First-principles data

## Al₃B₂P₅ [I4̄m2], fixed Al₃B₂As₅ cell
hybrid DFT (HSE06) results
theoretical smallest direct gap: 1.647 eV
hole mass (harmonic mean over directions): 0.364 m_e

## N (nitrogen) [C2/m], at 2 gigapascals
HSE06+D3 results
remark: doubtful: the cell may not be fully relaxed
lattice constant a: 5.534 Å

## UCoGa [P6̄2m]
SevenNet-l3i5 (machine-learned potential) results
formation energy: -0.33 eV per atom

## LaNiSb₂ [P4/nmm]
rMS-RPBEl results
density of states within about 0.2 eV of the Fermi level: 0.607 states/eV per atom

## CaNb₂O₆ (calcium metaniobate) [C2/m]
DFT (LDA) results
volume: 13.2 Å³ per atom
lab value: CaNb2O6 (Pbcn): volume 12.41 Å³/atom (diffraction)

## ZrMnO₄ [P2₁/c]
AK13 results
largest spin moment on one atom: 2.921 μB

## BaCaRu₂O₆ [P3m1]
MS-B86bl results
remark: doubtful: it includes the strain energy of another functional's geometry
formation energy: -1.63 eV per atom

## rutile-type ruthenium dioxide
DFT-PBEsol results
volume: 10.3 Å³ per atom
lab value: volume 10.45 Å³/atom (diffraction)

## Li₂FeO₄ [Cmcm]
DFT-PBEsol results
remark: not the ground state
volume: 10.5 Å³ per atom

## LaLuO3 [P3m1]
DFT-PBEsol results
elastic Debye temperature: 271.3 K

## V5Te2 [I4/mmm], on the lattice of V5Se2
HSE06+D3(BJ) results
density of states within about 0.2 eV of the Fermi level: 0.542 states/eV per atom

## Sc₃CoCu₂ [P4/mmm]
DFT (r2SCAN) results
remark: doubtful: it includes the strain energy of another functional's geometry
formation energy: -0.30 eV per atom